DFT results

Within r2SCAN+rVV10, SrCuPF (space group P4/nmm) is found to have a shear modulus G of 47 GPa and a Young's modulus E of 119 GPa.
Within HSE, MnPdPt2O6 (space group Cmmm) (temperature: 300) (remark: without scattering by spins) is found to have a highest principal lattice thermal conductivity at 300 K from the Peierls–Boltzmann equation with the HSE06 hybrid functional of 44.02 W m-1 K-1, a direction-averaged LTC in the isotopically pure limit at 300 K (phonon BTE at the HSE06 level) of 32.04 W m-1 K-1, a κL along a at 300 K (HSE06, BTE) of 29.63 W m-1 K-1, a lattice contribution to the thermal conductivity along b at 300 K (Boltzmann transport, HSE06 hybrid functional) of 20.54 W m-1 K-1 and a lattice thermal conductivity along the c axis at 300 K (BTE, HSE06) of 44.02 W m-1 K-1.
Cs4HgGa12Sb6P4 (space group I-42m) was studied in perturbation theory (r2SCAN), where its high-frequency dielectric constant used as input to AMSET equals 14.8.
Within r²SCAN, the (11-1) scandium niobate surface (space group P21/c) is found to have a VBM depth below vacuum of 7.76 eV.
The (110) surface of fluorite-type PtSn2 (space group Fm-3m) was studied in r²SCAN, where its electron work function equals 4.52 eV.
Within r²SCAN, YbRuSi3 (space group I4mm) is found to have a V/N of 16.8 Å3/atom.
sodium lutetium fluoride (space group P3) was studied in r2SCAN, of the electrons alone, at long wavelengths, where its refractive index anisotropy (Δn) equals 0.025 and its index of refraction equals 1.523.
Within HSE, ScAsSe2S (space group Pnma) is found to have a smallest vertical energy difference, up to 5 eV, between the electron band and the next band near the conduction band edge in HSE06 of 0.00 eV and a limited conduction-band DOS effective mass from HSE06 of 1.31 mₑ.
Within HSE, Ba3ScSbTeS3 (space group P-3) is found to have a calculated energy gap of 1.09 eV.
Hf6CI12 (space group R-3) was studied in r²SCAN, where its D_calc equals 6.64 g/cm3, its E_hull (compound itself excluded from the hull) equals 38 meV per atom and its cohesive energy equals 4.19 eV/atom.
Within r2SCAN+DMFT at 600 K with no U on the anions, paramagnetic, at long wavelengths, nickel dioxide (space group Pnnm) (double counting: following, bands: r2scan, kelvin: 600, wavelength: 633) is found to have a static electronic refractive index (DFT+DMFT) of 1.99.
Within r2SCAN+U, MgFeRhO4 (space group Imma) is found to have a bulk modulus B0 of 192 GPa.
Within evGW0, Li2BaTe2 (space group Pnma) is found to have a calculated energy gap of 3.38 eV.
Within r²SCAN, ScHfCu2 (space group Fm-3m) is found to have a shear modulus G of 45 GPa and a Young's modulus E of 120 GPa.
LiAgSn2Si3As6 (space group I222) was studied in r2SCAN+rVV10, where its bulk modulus B0 equals 38 GPa.
Within r²SCAN, the (411) K6Mg3As4S16 surface (space group I-43d) (remark: perhaps lowered by a distortion) is found to have a surface energy of 0.42 J/m^2.
Within r²SCAN, double perovskite Sr2CaMoO6 is found to have a V/N of 13.8 Å3/atom. Measurements on Sr2CaMoO6 (P21/c) find a volume of 13.79 Å³/atom (diffraction).
Within r2SCAN+U, Na3Li2Cu3Ti4O12 (space group P-1) is found to have a net magnetization of 0.00 μB per atom.
The (312) surface of Na2Sn2S3 (space group I213) was studied in r2SCAN+rVV10, where its surface energy equals 0.47 J/m^2.
Sc3HfN4 (space group Pm-3m) was studied in r²SCAN, where its D_calc equals 6.75 g/cm3, its E_hull (compound itself excluded from the hull) equals -1 meV per atom, its cohesive energy equals 6.89 eV/atom and its N(EF) equals 0.13 per eV per atom.
zinc oxide (space group P42/mnm) was studied in r²SCAN, where its E_f equals -1.60 eV/atom. In experiments on ZnO (hexagonal, P63mc), the formation enthalpy is -350.5 kJ/mol (298 K).
Within TASK, Na6BaSn2O6 (space group R-3) is found to have a TASK-calculated energy separation between the lowest direct gap and the fundamental gap of 0.00 eV.
Within r2SCAN0, potassium metagermanate (space group Cmc21) is found to have a V/N of 17.8 Å3/atom.
Y2Mn3Fe (space group R-3m) (wavelength: 633, thickness: 10) was studied in r2SCAN, for the best-conducting or the mean polarisation (remark: above a zero of ε1 at 0.30 eV that is too damped to count), where its lowest plasmon energy for the most conductive or the average polarisation equals 6.82 eV.
Within DD-r2SCANH with spin-orbit coupling, MgCd2In2As2Se2S (space group Imm2) is found to have a DD-r2SCANH minimum direct gap minus fundamental gap of 0.01 eV.
Within r2SCAN, from the optical spectrum, Ti2O2N (space group C2/m) is found to have an intraband plasma frequency of 3.28 eV.
Within HSE, KGaBiSb2As (space group Pnma) is found to have a calculated energy gap of 0.60 eV.
KMn2FeO6 (space group P-31m) was studied in r2SCAN+U, where its calculated energy gap equals 1.96 eV.
Au3MoTe3 (space group Pm) was studied in GGA-PBEsol, where its E_f equals 0.00 eV/atom.
Within r²SCAN, Sn6SiO8 (space group F-43m) is found to have an E_f of -1.67 eV/atom.
Pb3MnTe4 (space group Pm-3m) was studied in r2SCAN+rVV10, where its maximum local moment m_max equals 4.66 Bohr magnetons, its saturation magnetic polarisation Js equals 0.00 T and its energy of the lowest non-ferromagnetic order relative to the ferromagnetic state equals -16 meV per magnetic atom.
CaLaSn6 (space group Fm-3m) was studied in r²SCAN, where its net magnetization equals 0.00 μB per atom.